Q: What does DFT (r2SCAN) give for MgZnNBr (space group Pnma)?
A: The mean atomic volume is 18.9 A^3/atom.

Q: What does r²SCAN+D3 give for Br (space group #63)?
A: The mean atomic volume is 31.9 A^3/atom.
Measurements on Br (Cmce) find a volume of 31.89 Å³/atom (5 K, diffraction).

Task: estimate the r²SCAN+U result for SrYFeO4 (space group #51).
Answer: mean atomic volume 13.9 A^3/atom

Task: estimate the DFT (r2SCAN) result for V2MnSb3 (space group #194).
Answer: mean atomic volume 21.1 A^3/atom

Task: estimate the r²SCAN+rVV10 result for InIr2NbS6 (space group #146).
Answer: mean atomic volume 22.3 A^3/atom

Task: estimate the DFT (r2SCAN) result for Cu4Au2O7 (space group #5).
Answer: mean atomic volume 12.3 A^3/atom

Q: What does DFT (PBE) give for LuPt2 (space group #194)?
A: The mean atomic volume is 18.4 A^3/atom.

Task: estimate the DFT (r2SCAN) result for GdMg4Pd2Ag3 (space group #87).
Answer: mean atomic volume 18.5 A^3/atom

Task: estimate the DFT (PBEsol) result for LuAcO3 (space group I4/mcm).
Answer: mean atomic volume 14.9 A^3/atom

Task: estimate the DFT (r2SCAN) result for Mg7Si2O8(OH)6 (space group #173).
Answer: mean atomic volume 8.8 A^3/atom
As measured, Mg7Si2O8(OH)6 (P63) has a volume of 8.81 Å³/atom (diffraction).

Task: estimate the DFT (r2SCAN) result for Lu4Sn3O12 (space group #2).
Answer: mean atomic volume 12.6 A^3/atom

Task: estimate the DFT (r2SCAN) result for Na3Ca2Ru2Si2 (space group #139).
Answer: mean atomic volume 26.1 A^3/atom

Task: estimate the DFT (r2SCAN) result for Li4SiSe4 (space group #121).
Answer: mean atomic volume 22.7 A^3/atom

Q: What does r²SCAN+U give for NaMn3O6 (space group #11)?
A: The mean atomic volume is 11.7 A^3/atom.

Task: estimate the r²SCAN+U result for heterogenite-3R (CoO2H).
Answer: mean atomic volume 7.6 A^3/atom
In experiments on CoO2H (P63/mmc), the volume is 7.77 Å³/atom (diffraction).

Task: estimate the r²SCAN+rVV10 result for Zr2SbN2 (space group #139).
Answer: mean atomic volume 17.7 A^3/atom